crystal & space group & system & method & remark & result & lab value \\
\hline
wurtzite CdTe & P63mc & (10-10) surface, 8.1 Å film & HSE06@PBE & - & calculated band gap 2.02 eV & CdTe (wurtzite, P63mc): band gap 1.53 eV (nanostructure, micro-photoluminescence) \\
Ga2B3N2P3 & Cm & - & DFT-PBEsol & - & density of states N(E) averaged over approximately E_F ± 0.4 eV 0.148 states/eV per atom & - \\
(0001) SiGe surface & #187 & 19.4 Å film, hydrogen-capped & HSE06@PBE & - & calculated band gap 1.12 eV & Si0.5Ge0.5 (alloy, amorphous): optical gap 1.45 eV (film, hydrogenated a-Si,Ge:H, about 50 at.% Ge, glow discharge, Tauc plot) \\
(10-10) YSc2N3 surface & #164 & 11.4 Å film & DFT-PBE & - & calculated band gap 0.00 eV & - \\
Ge7Si5 & #8 & neutral V_Si defect (site 4 of 5), 36-atom cell, Si-rich & DFT (LDA) & doubtful: it includes the strain energy of another functional's geometry & formation energy 3.03 eV & - \\
TaWMo2N4 & #156 & neutral C_i defect, 32-atom cell & DFT-PBEsol & - & density of states N(E) averaged over approximately E_F ± 0.4 eV 0.340 states/eV per atom & - \\
potassium chloride (KCl) & - & (110) film, about 11 Å thick & RPBE & - & ionisation energy 5.69 eV & - \\
2H-molybdenum disulfide & - & Bi_Mo defect, 1 in 8 & HSEsol & doubtful: the step to a band edge, which was taken from another method's bands, may not hold here & calculated E_gap (HOMO-LUMO) 0.000 eV & - \\
KCaCO3F & P-6m2 & - & HSE06@PBE & - & calculated band gap 6.10 eV & - \\
(11-20) Na6SbBi surface & #187 & 10.9 Å film & DFT-PBE & - & average distance from each atom to its closest neighbor 3.118 Å; slab thickness d between the centres of the outermost atoms 8.573 Å; minimum distance between any two atoms 2.993 Å & - \\
Re2C & #194 & neutral V_Re defect, 24-atom cell & DFT (r2SCAN) & - & mean outward displacement of first-shell atoms from the defect site 0.022 Å; maximum displacement of a host atom from its unrelaxed position 0.116 Å & - \\
MgZn7O8 & #6 & neutral V_O defect (site 4 of 8), 32-atom cell & hybrid DFT (HSE06) & - & calculated widest gap in the density of states around E_F 2.018 eV; calculated E_gap (HOMO-LUMO) 2.018 eV & - \\
LuNaSSe & I41md & (100) surface, 11.2 Å film & MACE-MPA-0 (machine-learned potential) & - & surface energy 0.35 J/m^2 & - \\
Li3Cd & Fm-3m & (110) surface, 7.0 Å film & DFT-PBEsol & - & work function 3.49 eV & - \\
K4IrO4 & #87 & - & PW91 & - & highest spin moment of any atom 1.567 μB & - \\
Sn3SiC4 & #215 & - & DFT-PBEsol & - & formation energy 0.56 eV per atom & - \\
(1 0 0) FeCo2Ni2 surface & #12 & 14.2 Å film & DFT-PBEsol & - & calculated band gap 0.00 eV & - \\
MgCd3Se2Te2 & #156 & - & DFT-PBE & without LO-TO splitting & ω_max(Γ) 270 cm^-1 & - \\
InGa3TeSe3 & #156 & - & PBE+D3(BJ) & - & a 3.914 Å; c lattice constant 16.44 Å & - \\
HfNb2TiC4 & C2/m & (010) surface, 7.9 Å film & DFT (r2SCAN) & doubtful: it includes the strain energy of another functional's geometry & surface energy 3.47 J/m^2 & - \\
WAl12 & #204 & - & AM05 & - & density of states N(E) averaged over approximately E_F ± 0.4 eV 0.332 states/eV per atom & - \\
HfAl & - & (11-20) film, about 8 Å thick, with Lu for the outermost Al & DFT-PBE & - & work function 3.12 eV & - \\
(1 0 0) ScCu3 surface & #139 & 3.9 Å film & DFT-PBE & - & calculated band gap 0.00 eV & - \\
silver gallium oxide (AgGaO2) & #156 & (11-20) slab, 6.4 Å film & DFT-PBE & doubtful: the cells may differ in a second way, such as a distortion that only some of them made, so their differences needn't come from the stated change & conduction band minimum below the vacuum level 5.41 eV & - \\